Computed values

HSE06 run on Rb2NaAs (#194), Sn dopant on an As site, 1 of 8 replaced (remark: doubtful: the cells may be in different spin or electronic states, so their differences needn't come from the stated change) finished: calculated maximum bandgap in the neighbourhood of the Fermi energy = 0.359 eV
PBEsol run on Ce2O2S (#164), (10-11) surface, 12.1 Å thick film finished: mean nearest-neighbour distance = 2.375 Å, extent of the slab's atomic coordinates along the surface normal = 11.00 Å, shortest interatomic contact = 2.161 Å
PBEsol run on In5NP2As2 (#8) finished: lowest zone-center optical phonon frequency (negative if imaginary) = 44.86 cm-1
HSE06 run on A15 chromium, Na at a substitutional site (12-fold site), 1 of 32 replaced finished: density of states N(E) averaged over approximately EF ± 0.4 eV = 0.535 states/eV per atom
r²SCAN+SOC run on HfZrMoZn (#216), (110) surface, 7.0 Å thick film (remark: doubtful: it includes the strain energy of another functional's geometry) finished: surface energy σ = 1.97 J/m²
PBEsol run on PtAgF4 (#69), Ir dopant on a Pt site, 1 of 4 replaced finished: unit-cell edge length a = 7.993 Å, b = 8.126 Å, unit-cell parameter c = 10.53 Å, doped-site bond distance d_avg, averaged over the 4 nearest neighbours = 1.901 Å, relative change in volume per atom = 1.395 %
r²SCAN run on Ti2Co3Ni (#166), Ta dopant on a Ti site, 1 of 8 replaced (remark: doubtful: the cells may be in different spin or electronic states, so their differences needn't come from the stated change) finished: unit-cell edge length a = 4.664 Å, unit-cell parameter c = 11.95 Å, doped-site bond distance d_avg, averaged over the 16 nearest neighbours = 2.812 Å, relative change in volume per atom = 4.610 %
RPA@r²SCAN run on TaWMo2Ru2Pt2 (#65) finished: ΔE_mix vs. Pmmm WMoRuPt and Pmmm TaMoRuPt = -6.541 meV/atom
optB88-vdW run on Ag2GeS2Te (#44), (100) surface, 4.1 Å thick film (remark: doubtful: it includes the strain energy of another functional's geometry) finished: surface energy σ = 0.35 J/m²
rev-vdW-DF2 run on G-phase MnAl12, Li dopant on a Mn site, 1 of 4 replaced (remark: doubtful: it includes the strain energy of another functional's geometry) finished: ΔE_sub = 1.81 eV
vdW-DF-cx run on ZnFePO5 (#2), neutral O vacancy (site 4 of 5), 32-atom host supercell finished: net μ_spin per cell = 0.000 Bohr magnetons, maximum local spin moment = 3.792 Bohr magnetons
HSE06 run on Cu8P (I4/mmm), (100) surface, 11.3 Å film finished: density of states N(E) averaged over approximately EF ± 0.2 eV = 0.247 states/eV per atom
SCAN+rVV10 run on Rh3Zn2Sb (#164), (11-20) surface, 4.3 Å thick film (remark: doubtful: it includes the strain energy of another functional's geometry) finished: surface energy σ = 1.66 J/m²
SevenNet-l3i5+D3(BJ) (machine-learned potential) run on Sb2SeTe2 (#12) finished: compression modulus = 32 GPa [measured: Sb2SeTe2 (R-3m): bulk modulus 44 GPa (powder, high-pressure X-ray diffraction)]
SOGGA run on SrMg2Rh (#63), (001) surface, 8.0 Å thick film finished: work function φ = 3.44 eV
HSE12s run on Au5Zn4Ge (#123), (101) surface, 6.3 Å thick film finished: density of states N(E) averaged over approximately EF ± 0.2 eV = 0.329 states/eV per atom
HSE06 run on Cu3Sn (#194), Pd dopant on a Sn site, 1 of 6 replaced finished: density of states N(E) averaged over approximately EF ± 0.4 eV = 0.227 states/eV per atom
LDA run on magnesium metavanadate (#12) finished: calculated maximum bandgap in the neighbourhood of the Fermi energy = 2.518 eV, calculated electronic gap between occupied and empty levels = 2.518 eV
r²SCAN+SOC run on ScAuCuGa (#216) (remark: doubtful: it includes the strain energy of another functional's geometry) finished: heat of formation = -0.53 eV/atom
GAM run on LiSnAs (R-3m), (10-11) surface, 7.2 Å film finished: calculated lowest direct bandgap = 0.281 eV
PBEsol run on CdZn2STe2 (C222) finished: heat of formation = -0.34 eV/atom
HSE06 run on Ni2AgSn4 (#166), (10-11) surface, 10.9 Å thick film finished: work function φ = 4.35 eV
r²SCAN run on Cd2Hg2Zn3Te7 (#8), Bi dopant on a Te site (site 2 of 7), 1 of 21 replaced (remark: doubtful: the moment doesn't fit the electron count, so bands are partly filled on this k-mesh) finished: net μ_spin per cell = 0.550 Bohr magnetons, maximum local spin moment = 0.111 Bohr magnetons
HSE06 run on Pt3PdSe8, neutral Pt-on-Pd antisite in a sheet, 48-atom supercell, referenced to the pure elements finished: formation enthalpy = -0.61 eV
PET-OMat-S (machine-learned potential) run on Ni3Sb2As2 (#14), Ag dopant on a Ni site (8-fold site), 1 of 12 replaced finished: ΔE_sub = 1.45 eV
optB88-vdW run on Y6GaAs2 (#189), (10-10) surface, 20.3 Å thick film finished: density of states N(E) averaged over approximately EF ± 0.2 eV = 1.304 states/eV per atom
BEEF-vdW run on AgZn5Ga4 (#166), neutral N interstitial, 40-atom supercell, referenced to the pure elements (remark: doubtful: it includes the strain energy of another functional's geometry) finished: formation enthalpy = 1.58 eV
r²SCAN+rVV10+SOC run on CoPd3Si4 (Pm), Ga substituting for Si (site 4 of 4), 1 in 16 (remark: doubtful: it includes the strain energy of another functional's geometry) finished: ΔE_sub = -0.05 eV
r²SCAN run on MgCuP (#129), (001) surface, 12.2 Å thick film finished: surface energy σ = 0.83 J/m²
r²SCAN run on Hf3Co4Ge4 (C2/m), Ti substituting for Hf (6-fold site), 1 in 9 finished: ΔE_sub = 0.41 eV
r²SCAN run on Zr4TaN4 (#87), (001) surface, 6.9 Å thick film finished: mean nearest-neighbour distance = 2.189 Å, extent of the slab's atomic coordinates along the surface normal = 4.798 Å, shortest interatomic contact = 2.171 Å
r²SCAN run on Y3PSb2 (#139) finished: density of states N(E) averaged over approximately EF ± 0.2 eV = 0.100 states/eV per atom